Calculated properties

1. K2LaTlI6 (#146), at the lattice parameters of K2YTlI6: hybrid DFT (HSE06) calculated bandgap 3.9 eV
2. Cd2ScPd2 (#12): r2SCAN+SOC calculated bandgap 0.0 eV
3. Al2SnSe (#122): HSE12s calculated bandgap 1.6 eV
4. AlInGaBSb3As (#6): hybrid DFT (HSE06) calculated bandgap 0.0 eV
5. LaPd2Si (#166): hybrid DFT (HSE06) calculated bandgap 0.0 eV
6. TaNbV2O10 (#38): HISS calculated bandgap 3.7 eV
7. ordered CdS0.25Se0.75 (#6), ε_biax = -0.8% in the (001) plane: revTPSS calculated bandgap 0.9 eV
8. CaAgSeCl (#166): revPBE0 calculated bandgap 3.4 eV
9. ordered Ga0.25Al0.75As (#215), +3% biaxial strain in (001), no Poisson relaxation: hybrid DFT (HSE06) calculated bandgap 1.6 eV; vs experiment: unstrained Ga0.25Al0.75As (alloy, F-43m): band gap 2.0 eV (300 K, indirect, Schottky barrier photoresponse)
10. GaAlB2Sb4 (#25), +3% biaxial strain in (001), no Poisson relaxation: AM05 calculated bandgap 0.0 eV
11. Ti5Cr (Cmmm): DFT (LDA) calculated bandgap 0.0 eV
12. vanadium pentoxide (#2), +2% [100] uniaxial strain: optB88-vdW calculated bandgap 1.8 eV; vs experiment: unstrained V2O5 (Pmmn): band gap 2.3 eV
13. SrCa2LaRh (#123), at the lattice parameters of SrCa2LaNi: hybrid DFT (HSE06) calculated bandgap 0.0 eV
14. Sr3MgCo2O6 (C2): GW (G0W0 from r2SCAN) (remark: not the ground state) calculated bandgap 1.6 eV
15. In5GaP4Sb2 (#156): CAM-B3LYP (remark: doubtful) calculated bandgap 1.7 eV
16. MnCo4Tl2In (#47): DFT-PBEsol calculated bandgap 0.0 eV
17. PdAuAgIn (#119), -3.6% biaxial strain in (100), no Poisson relaxation: hybrid DFT (HSE06) calculated bandgap 0.0 eV
18. B2 PdIn, uniaxially strained by +2.25% along [111], zero transverse strain: SOGGA calculated bandgap 0.0 eV; vs experiment: unstrained PdIn (B2, Pm-3m): band gap 0 eV (a metal, no gap)
19. BaTiN2 (#122): DD-r2SCANH calculated bandgap 3.0 eV
20. wurtzite aluminum antimonide: DD-RSH-CAM calculated bandgap 1.6 eV; vs experiment: AlSb (zincblende, F-43m): band gap 1.6 eV (0 K)
21. barium nickelate (#186), +0.8% [1-100] uniaxial strain: DFT (r2SCAN) calculated bandgap 1.7 eV
22. NbZrCN (R3m): TM calculated bandgap 0.0 eV
23. Ag4TiTe4 (#121), -4.5% biaxial strain in (110), no Poisson relaxation: hybrid DFT (HSE06) calculated bandgap 1.5 eV
24. FeMn4 (#87), at 8 GPa: DFT-PBEsol calculated bandgap 0.0 eV
25. Ga6P3As2Sb (#25): HSEsol calculated bandgap 1.4 eV
26. RbNaS (#129), -0.5% [001] uniaxial strain: PBEsol+D3(BJ) calculated bandgap 2.6 eV
27. ZnGeN2 (R3m): PBEsol0 calculated bandgap 1.2 eV; vs experiment: ZnGeN2 (beta-NaFeO2-type orthorhombic, Pna21): band gap 3.4 eV (powder, UV-vis diffuse reflectance)
28. ScRh2In (Fm-3m): DFT-PBEsol calculated bandgap 0.0 eV
29. Sr2Mn2OTe2F2 (I4/mmm), -0.5% uniaxial strain along [110]: DFT-PBEsol calculated bandgap 0.0 eV
30. Mg2AgInSe4 (#121), ε_biax = +0.75% in the (100) plane: DFT-PBEsol calculated bandgap 1.0 eV
31. AlBP2 (#156), +0.5% [1-100] uniaxial strain: WC calculated bandgap 0.4 eV
32. tetragonal scheelite bismuth vanadate, +3% biaxial strain in (110), no Poisson relaxation: mBEEF calculated bandgap 2.5 eV